hexagonal La2O3 (P-3m1) by revTPSS => a-axis lattice constant 3.939 Å, lattice parameter c 6.064 Å [expt.: a = 3.93, c = 6.11 Å (La2O3 type (D5_2))]
Fe2As (P4/nmm) by rev-vdW-DF2 => site-resolved spin magnetic moment of Fe 2.13 μ_B [expt.: ordered moment = 1.28 μB (for Fe, 290 K, Fe I site)]
Rb2CuCl4 (Cmce) by PBE0 => K_0 14 GPa
α-K2Hg3Sn2S8 by optB88-vdW => volume per atom 28 Å3/atom [expt.: volume = 27.20 Å³/atom (293 K, diffraction)]
stibnite Sb2S3 by rev-vdW-DF2 => aggregate shear modulus 16.6 GPa, isotropic modulus of elasticity E 42.1 GPa, Poisson coefficient ν in the isotropic approximation 0.267, elastic tensor component C11 35.2 GPa, elastic tensor component C12 17.5 GPa, elastic tensor component C13 14.7 GPa
L12 Cu3Au (Pm-3m) by MS2 => K_0 170 GPa [expt.: bulk modulus = 152 GPa]
InGaO3 II by vdW-DF2 => a-axis lattice constant 3.421 Å, lattice parameter c 12.442 Å [expt.: a = 3.31, c = 12.039 Å (diffraction)]
B2 YCu, single point on the r2SCAN geometry by RPA => cohesive energy E_coh 4.01 eV/atom